Simulation summary

## Zr3IrPt2Al3 (P-62m)
r2SCAN results
absolute value of eQV_zz/h at the iridium nucleus: 269 MHz
highest ν_NQR(Ir): 134 MHz
electric field gradient Vzz at Pt: -13.5 ×10²¹ V/m²
asymmetry parameter of the electric field gradient at Pt: 0.00

## BaNiIr₂ (#166)
r2SCAN results
electric field gradient Vzz at Ir: 22.1 ×10²¹ V/m²
asymmetry parameter of the electric field gradient at Ir: 0.00
absolute value of eQV_zz/h at the iridium nucleus: 436 MHz
highest ν_NQR(Ir): 218 MHz

## TiNb₁₄Ir (#65)
r2SCAN results
electric field gradient Vzz at Ir: 2.36 ×10²¹ V/m²
asymmetry parameter of the electric field gradient at Ir: 0.30

## Y₂Co₃Al (#194)
r2SCAN with spin–orbit coupling results
magnetocrystalline anisotropy K: -0.47 MJ/m³
magneto-crystalline anisotropy energy E_MCA: -0.098 meV per magnetic atom

## AlVO₄ (#2), substitutional Cr on the vanadium site, 2i site, fractional coordinates 0.48, 0.2, 0.38, growth regime where this defect forms most readily
r2SCAN with HSE06 band edges results
E_f(q = +1, EF = E_VBM): -1.30 eV
E_f(q = 0, EF = E_VBM): 1.23 eV
E_f(q = -1, EF = E_VBM): 4.78 eV

## anti-Ruddlesden-Popper Ca₄Sb₂O (#139)
HSE06 with spin–orbit coupling results
intrinsic Seebeck coefficient at 600 K: -235 uV/K

## P41212 SiO2(001) on Cmcm CaPtO3(110)
r2SCAN+rVV10 with HSE06 band edges results
valence-band edge of SiO₂ above that of CaPtO₃: -2.83 eV
conduction-band edge of SiO₂ above that of CaPtO₃: 1.63 eV

## LaAuInGa₂ (#44), 197Au nuclear gamma resonance (NGR) spectrum
r2SCAN results
quadrupolar splitting for Au: -0.55 mm/s
electric field gradient Vzz at Au: -4.99 ×10²¹ V/m²
asymmetry parameter of the electric field gradient at Au: 0.45

## Nb₂IrB₂ (#127), 193Ir nuclear gamma resonance (NGR) spectrum
r2SCAN results
quadrupolar splitting for Ir: -0.90 mm/s
electric field gradient Vzz at Ir: -5.84 ×10²¹ V/m²
asymmetry parameter of the electric field gradient at Ir: 0.00

## Lu₂WO₆ (#19), Lu antisite on the W site, in the growth regime where the defect forms most readily
r2SCAN with HSE06 band edges results
remark: further charges may be stable
E_f(q = -3, EF = E_VBM): 11.26 eV

## SrRuO3 (P63mc)
r2SCAN shifted to the HSE06 gap results
coefficient of direct absorption for 589 nm light: 54 per μm

## thortveitite-type In₂Si₂O₇, Si antisite on the In site, in the growth regime where the defect forms most readily
r2SCAN with HSE06 band edges results
remark: further charges may be stable
E_f(q = +1, EF = E_VBM): -0.76 eV

## MgSiAsP (#24)
r2SCAN results
rms atomic displacement of magnesium per Cartesian direction at 0 K: 0.060 angstrom
rms atomic displacement of silicon per Cartesian direction at 0 K: 0.049 angstrom
rms atomic displacement of arsenic per Cartesian direction at 0 K: 0.042 angstrom
rms atomic displacement of phosphorus per Cartesian direction at 0 K: 0.050 angstrom

## Th₂Se₅ (#60), geometry optimized with r2SCAN
G₀W₀@r2SCAN results
calculated min. direct gap: 1.47 eV

## Y2Fe12Co5 (R-3m)
r2SCAN with spin–orbit coupling results
magnetocrystalline anisotropy K: -0.014 MJ/m³
magneto-crystalline anisotropy energy E_MCA: -0.0014 meV per magnetic atom

## Cr3Rh5 (Amm2)
r2SCAN results
convex hull distance ΔE_hull: 5 meV/atom

## Sr₆ZnOs₂O₁₂ (#12)
r2SCAN results
absolute value of eQV_zz/h at the osmium nucleus: 57.0 MHz
highest ν_NQR(Os): 29.0 MHz

## Ca3Al2Si3O12 (Ia-3d), Al vacancy
HSE06 results
(1-/3-) thermodynamic transition level above the valence band edge: 2.29 eV
(1-/3-) thermodynamic transition level below the conduction band edge: 4.77 eV

## delafossite CuScO2 (R-3m)
GW (G₀W₀@r2SCAN) results
calculated min. direct gap: 3.91 eV
Z_VBM: 0.68
Z_CBM: 0.78
calculated Eg (with SOC): 3.82 eV
calculated spin-orbit-corrected direct band-gap energy: 3.89 eV
experiment: optical gap = 3.88 eV (3-layer polytype, powder, UV-vis absorption spectra)

## P2₁2₁2 Pd₇Se₄(010)/Pa-3 MgTe₂(100)
r2SCAN+rVV10 results
remark: this method failed a lab check: work of separation
separation work: 0.90 J m⁻²

## ordered Ga₀.₂₅Al₀.₇₅N (#31)
r2SCAN results
remark: signs depend on the cell's orientation
linear electro-optic coefficient r42: -0.35 pm/V
linear electro-optic coefficient r51: -0.34 pm/V

## VFe₂Rh₅ (#55)
r2SCAN with spin–orbit coupling results
Fe orbital moment for magnetization along the c axis: 0.063 μ_B
Fe orbital moment for magnetization along the a axis: 0.059 μ_B

## Mn₃Cu₄Ge₂ (#189)
r2SCAN with spin–orbit coupling results
Mn orbital moment for magnetization along the c axis: 0.010 μ_B
Mn orbital moment for magnetization along the a axis: 0.012 μ_B

## PbMgOsO₆ (#149)
r2SCAN results
electric field gradient Vzz at Os: 6.20 ×10²¹ V/m²
asymmetry parameter of the electric field gradient at Os: 0.00
absolute value of eQV_zz/h at the osmium nucleus: 129 MHz
highest ν_NQR(Os): 64.5 MHz